First-principles data

We ran DFT-r2SCAN on ordered Hf0.25Ti0.75Si (Pmmm) (-3% uniaxial strain along [100]) and found that its atomic volume is 15.0 Å3/atom. When Pb5SnS5Se (Pm) (-1% uniaxial strain along [100]) is calculated with DFT-PBEsol, the atomic volume is 25.6 Å3/atom. When SnGe2SeTe2 (Cm) (-1.5% uniaxial strain along [010]) is calculated with DFT-PBEsol, the atomic volume is 26.2 Å3/atom. We ran DFT-r2SCAN on AgBC4N4 (P-43m) (-1.6% uniaxial strain along [001]) and found that its atomic volume is 18.9 Å3/atom. When PdRh3 (Imm2) is calculated with MACE-MPA-0 (machine-learned potential), the atomic volume is 14.4 Å3/atom. We ran rMS-RPBEl on rock-salt SnSe (Fm-3m) (+1.5% biaxial strain in the (111) plane) and found that its atomic volume is 27.8 Å3/atom. Experimentally, unstrained SnSe (Fm-3m) has a volume of 27.27 Å³/atom (diffraction). We ran HSE06+D3 on α-WCl6 (at 4.5 GPa) and found that its atomic volume is 21.7 Å3/atom. As measured, WCl6 (R-3) at ambient pressure has a volume of 25.50 Å³/atom (diffraction). When Mg3S2Te (P63mc) is calculated with SevenNet-0 (machine-learned potential), the atomic volume is 26.5 Å3/atom. When Ta2O5 (C2/m) is calculated with DFT-HSE06, the atomic volume is 18.0 Å3/atom. Experimentally, Ta2O5 (Pmmm) has a volume of 12.73 Å³/atom (diffraction). We ran DFT-PBEsol on Co4Au5In (P4/mmm) and found that its atomic volume is 14.9 Å3/atom. When LaPd5Al4 (P4/mmm) is calculated with HSE03, the atomic volume is 16.0 Å3/atom. We ran DFT-PBEsol on Be2PbMg2Te5 (R3m) and found that its atomic volume is 30.3 Å3/atom.